First-principles data

Sb4B2O9 (space group P21212) | HSE06 | ΔHf -1.69 eV per atom
MgNb3O8 (space group #3), no spin | r2SCAN | ΔHf -2.91 eV per atom
Cs3Pt3In5 (space group #187) | r2SCAN | ΔHf -0.42 eV per atom
Li2MgNbO2F3 (space group #44) | r2SCAN | ΔHf -3.11 eV per atom
BeS (space group #194) | HSE06 | ΔHf -0.64 eV per atom [measured: BeS (F-43m): formation enthalpy -233 kJ/mol, or -1.21 eV/atom (298 K, thermochemical tables)]
Tl2AgBrCl2 (space group #139) | r2SCAN | ΔHf -0.92 eV per atom
ordered Mg3As1.5P0.5 (space group #206) | r²SCAN+rVV10 | ΔHf -0.79 eV per atom
CrVON (space group Pmm2) | r2SCAN | ΔHf -1.49 eV per atom
Cu2AuVSe4 (space group P-42m) | r2SCAN | ΔHf -0.48 eV per atom
Ba3LaZr2Ti2N8 (space group #8) | r²SCAN+rVV10 | ΔHf -1.59 eV per atom
RbKPt (space group #62) | r²SCAN+rVV10 | ΔHf 0.01 eV per atom
NaCaFe6Ti7TaO24 (space group R3) | r²SCAN+U | ΔHf -2.72 eV per atom
Hf2ZrO3 (space group P-62m) | r2SCAN | ΔHf -2.84 eV per atom
CuGa4As3Se2 (space group #119) | HSE06 | ΔHf -0.52 eV per atom
VIrB (space group Pnma) | PBEsol | ΔHf -0.50 eV per atom
RbSr10SnSb9 (space group #45) | r²SCAN+rVV10 | ΔHf -1.14 eV per atom
Li13I17 (space group #5) | r²SCAN+D4 | ΔHf -1.18 eV per atom
Dy2MoO6 (space group #13) | r2SCAN | ΔHf -3.23 eV per atom
LiZr2Rh2AgSn2 (space group #160) | r²SCAN+rVV10 | ΔHf -0.65 eV per atom
PuWO6 (space group #148) | r²SCAN+U | ΔHf -2.33 eV per atom
SrCaAlGeO6 (space group #216) | r²SCAN+rVV10 | ΔHf -2.74 eV per atom
MnRu4Ga2Ge6 (space group #98) | r2SCAN | ΔHf -0.25 eV per atom
KNaPtO2 (space group #11) | r2SCAN | ΔHf -1.21 eV per atom
Ho3AsSeS (space group #12) | r²SCAN+rVV10 | ΔHf -2.09 eV per atom